Simulation summary

Formula, Space group, expt., Functional, Result
RbSbTe2, R-3m, -, hybrid DFT (HSE06), calculated least direct gap 1.64 eV
LiClO₄, No. 31, -, r2SCAN+rVV10, calculated least direct gap 7.04 eV
Tl₄TiSe₄, No. 14, -, hybrid DFT (HSE06), calculated least direct gap 2.66 eV
spinel MgSc₂Se₄, -, "band gap 2.3 eV (powder, optical absorption)", hybrid DFT (HSE06), calculated least direct gap 2.02 eV
PdSeCl, C2/m, -, hybrid DFT (HSE06), calculated least direct gap 2.45 eV
Ba(PF6)2, P-1, -, rev-vdW-DF2, calculated least direct gap 7.42 eV
LiBiCuO4, Imma, -, hybrid DFT (HSE06), calculated least direct gap 1.82 eV
K2TeI6, I4/m, -, hybrid DFT (HSE06), calculated least direct gap 2.40 eV
Cs2Pa(O2)F5, P1, -, hybrid DFT (HSE06), calculated least direct gap 4.13 eV
Be2BO2(BO3), Ima2, -, hybrid DFT (HSE06), calculated least direct gap 7.45 eV
Cs₂Pd₃S₄, No. 69, -, DFT (PBE), calculated least direct gap 1.42 eV
Na₂GeO₂Te, No. 4, -, DFT (r2SCAN), calculated least direct gap 2.13 eV
Y₂ScRhSe₆, No. 14, -, hybrid DFT (HSE06), calculated least direct gap 1.11 eV
SrB₂O₃F₂, No. 185, -, hybrid DFT (HSE06), calculated least direct gap 8.90 eV; density 4.05 g/cm³; energy above competing phases 44 meV/atom
Tl₃Sb₂Br₉, No. 150, -, DFT (PBE), calculated least direct gap 2.31 eV
Na3AgS2, Ibam, -, r2SCANh, calculated least direct gap 3.57 eV; density 2.89 g/cm³; energy above competing phases -17 meV/atom